First-principles data

Crystal & Symmetry & Case & observed & Functional & Result \\
\hline
orthorhombic chromium(III) vanadate & Cmcm & temperature: 300 & - & DFT (r2SCAN) & 4-phonon to total scattering rate ratio for heat-carrying modes (phonon BTE, r2SCAN, 300 K) 3.3 %; Λ50 at 300 K (phonon BTE, r2SCAN) 75.2 nm \\
tetragonal beryllium selenate & I-4 & temperature: 300 & - & hybrid DFT (HSE06) & κL along the highest-κL direction (BTE, HSE06, 300 K) 16.86 W/(m K); average lattice thermal conductivity without isotope scattering at 300 K from the Boltzmann transport equation using HSE06 15.42 W/(m K); 4ph share of the total scattering rate of heat-carrying phonons at 300 K (HSE06 phonon BTE) 26.1 %; phonon mean free path at which the normalized cumulative κL reaches 0.5 (BTE with HSE06, T = 300 K) 30.1 nm; κ_lat (a axis, 300 K, HSE06 BTE) 16.86 W/(m K); lattice contribution to the thermal conductivity along b at 300 K (Boltzmann transport, HSE06 hybrid functional) 16.86 W/(m K) \\
rhombohedral AlSi8As & R3m & - & - & r2SCAN+rVV10 & ΔEf -0.09 eV atom⁻¹ \\
trigonal La4Ta4W5O27 & P-3c1 & - & - & DFT (r2SCAN) & shear modulus G 95 GPa; E 244 GPa \\
cubic Ba3LaInP4 & P-43n & temperature: 300 & - & DFT (r2SCAN) & highest principal lattice thermal conductivity (LTC) at 300 K from an r2SCAN phonon BTE calculation 0.59 W/(m K); r2SCAN-BTE orientationally averaged lattice thermal conductivity at 300 K in the isotopically pure limit 0.59 W/(m K); 4-phonon to total scattering rate ratio for heat-carrying modes (phonon BTE, r2SCAN, 300 K) 10.6 %; Λ50 at 300 K (phonon BTE, r2SCAN) 22.5 nm; BTE-calculated LTC along the a axis at 300 K using r2SCAN 0.59 W/(m K); b-axis lattice thermal conductivity at 300 K from the Boltzmann transport equation with r2SCAN 0.59 W/(m K) \\
hexagonal cobalt monogermanide & P-62m & - & CoGe (P213): band gap 0 eV (metallic, no gap) & DFT (r2SCAN) & calculated bandgap energy 0.00 eV \\
monoclinic bismuth iron oxide & Cc & - & BiFeO3 (R3c): density 8.31 g/cm³ (polycrystal, pycnometer) & r2SCAN+U & D_calc 7.65 g/cm^3; energy relative to competing phases 8 meV atom⁻¹ \\
MgGa2Te4 & P-42m & - & - & r2SCAN+rVV10 & total magnetic moment per atom 0.00 μB per atom \\
monoclinic indium triiodide & P21/c & - & - & DFT (r2SCAN) & shear modulus G 3 GPa; E 8 GPa \\
trigonal CaAu6Bi2 & P-3m1 & - & - & DFT-PBEsol & D_calc 14.08 g/cm^3; energy relative to competing phases 117 meV atom⁻¹; electronic DOS g(EF) 0.42 per eV per atom \\
hexagonal LaNb3S6 & P6322 & temperature: 900, bands: hse06, carriers: holes, doping: 19 & - & strained cells' stresses (r2SCAN+rVV10) & longitudinal modulus M passed to AMSET 155 GPa \\
monoclinic yttrium tungstate & P21/c & - & - & hybrid DFT (HSE06) & calculated minimum direct band gap 5.26 eV; calculated electronic band gap Eg with SOC included 5.20 eV \\